Computed values

compound & symmetry & system & functional & remark & result & experimental value \\
\hline
Cu₂ZnGeSeSTe₂ & Cm & - & DFT-r2SCAN & - & mean distance from the Ge site to its 4 nearest neighbours 2.492 Å & - \\
KLi₄CuO₂Se & P4/mmm & - & DFT-HSE06 & - & volume 16.6 Å³ per atom & - \\
KCuO & Cmcm & - & SevenNet-l3i5 (machine-learned potential) & - & shear modulus (Hill average) 8.88 GPa; Young's modulus (Hill average) 23.99 GPa; Poisson's ratio (Hill average) 0.351; longitudinal speed of sound in a polycrystal 3.602 km/s; transverse speed of sound in a polycrystal 1.725 km/s; elastic Debye temperature 206.1 K & - \\
ZnAlGaSe₂STe & P1 & - & DFT-PBEsol & - & transverse speed of sound in a polycrystal 2.287 km/s; elastic Debye temperature 260.8 K & - \\
BiScSeTe₂ & R3̄m & - & r2SCAN+rVV10 & - & density 6.393 g/cm³; mean distance to the nearest neighbour 2.918 Å; lattice constant a 4.155 Å; mean distance from the Sc site to its 6 nearest neighbours 2.870 Å & - \\
In4Al3P6Sb & Cm & - & DFT-HSE06 & - & calculated band gap 1.80 eV & - \\
Cd₄HgZnTe₆ & P3m1 & - & MACE-MPA-0 (machine-learned potential) & - & bulk modulus 35 GPa & - \\
CaMg₃ & Fm3̄m & - & DFT (LDA) & - & energy of formation -0.07 eV per atom & - \\
Ni₂AgSn₂ & P3m1 & - & BLYP & - & energy of formation -0.02 eV per atom & - \\
SrMg₃SnN₄ & Cm & biaxial ε_∥ = +0.75%, (001) plane & DFT-HSE06 & - & longest distance from Sr to its first shell of neighbours 2.730 Å; strain normal to the (001) plane -0.770 % & - \\
BaRh2Sn & R-3m & - & DFT-PBEsol & without LO-TO splitting & top optical phonon 217 cm⁻¹ & - \\
BaAg₂Zn & R3̄m & - & MACE-MPA-0 (machine-learned potential) & without LO-TO splitting & top optical phonon 133 cm⁻¹ & - \\
LaPdGeP & P4/nmm & - & rev-vdW-DF2 & - & density of states within about 0.2 eV of the Fermi level 0.489 states/eV per atom & - \\
La2BiO2 & I4/mmm & - & DFT-HSE06 & without LO-TO splitting & top optical phonon 440 cm⁻¹ & - \\
GaSbNAs & Pmn2₁ & - & DFT (LDA) & doubtful: the gap is so narrow that the bands may be crossed or inverted & calculated smallest direct gap 0.679 eV & - \\
Sr2AgIn3 & Cm & - & optB88-vdW & - & density of states within about 0.2 eV of the Fermi level 0.515 states/eV per atom & - \\
NbPd2 & Immm & - & HSE03 & - & lowest optical phonon at the zone centre (negative if imaginary) 134.7 cm⁻¹ & - \\
titanium digermanide & P6₂22 & - & DFT (LDA) & - & density of states within about 0.2 eV of the Fermi level 0.441 states/eV per atom & - \\
ordered HgTe₀.₇₅Se₀.₂₅ & Pm & - & r2SCAN+D3(BJ) & - & volume 31.9 Å³ per atom & - \\
K2TlVSe4 & I-42m & +2% uniaxial strain along [001] & DFT-HSE06 & - & calculated smallest direct gap 2.173 eV; energy relative to the unstrained cell 1.791 meV/atom; uniaxial stress, positive in tension 0.899 GPa & - \\
CaYPt₂ & P4/mmm & +1.5% strain along the [001] axis, no transverse cell relaxation & DFT-r2SCAN & - & mean distance to the nearest neighbour 2.994 Å; shortest distance from Pt to its first shell of neighbours 2.953 Å; longest distance from Pt to its first shell of neighbours 3.816 Å & - \\
Fr2NbSeBr5 & I4mm & - & revM06 & - & calculated smallest direct gap 4.212 eV & - \\
Zn2HgPI3 & Pm & - & r2SCAN+SOC & - & volume 33.3 Å³ per atom & - \\
wurtzite CdS & P63mc & +1.5% shear strain between [0001] and [1-100] & DFT-r2SCAN & without LO-TO splitting & top optical phonon 297 cm⁻¹ & CdS (F-43m): highest zone-centre phonon 246 cm⁻¹ (film, 4.1 nm, 100 K, in situ resonant Raman) \\
Zr₃Rh₂In₃ & P6̄2m & - & TM & - & energy of formation -0.64 eV per atom & - \\
Y2HfN2 & C2/m & - & HSEsol & - & density of states within about 0.4 eV of the Fermi level 0.460 states/eV per atom & - \\
Mn₃Pb & P6₃/mmc & - & PET-OMat-S (machine-learned potential) & without LO-TO splitting & top optical phonon 391 cm⁻¹ & - \\
InGeS₃ & P3̄1m & - & r2SCAN+rVV10 & - & volume 22.9 Å³ per atom & - \\
Pb2Sn2Se2STe & Cm & +3% biaxial strain in the (001) plane & DFT-r2SCAN & doubtful: the cells may differ in a second way, such as a distortion that only some of them made, so their differences needn't come from the stated change; without LO-TO splitting & top optical phonon 174 cm⁻¹ & - \\
CaCu₄P₂ & R3̄m & biaxial ε_∥ = +0.5%, (0001) plane & DFT-HSE06 & - & calculated band gap 0.00 eV & - \\
V₄ReMo₃ & Fmmm & - & DFT-HSE06 & - & density of states within about 0.2 eV of the Fermi level 0.538 states/eV per atom & - \\
chalcopyrite ZnGeSb₂ & I4̄2d & - & DFT-HSE06 & - & energy of formation -0.07 eV per atom & - \\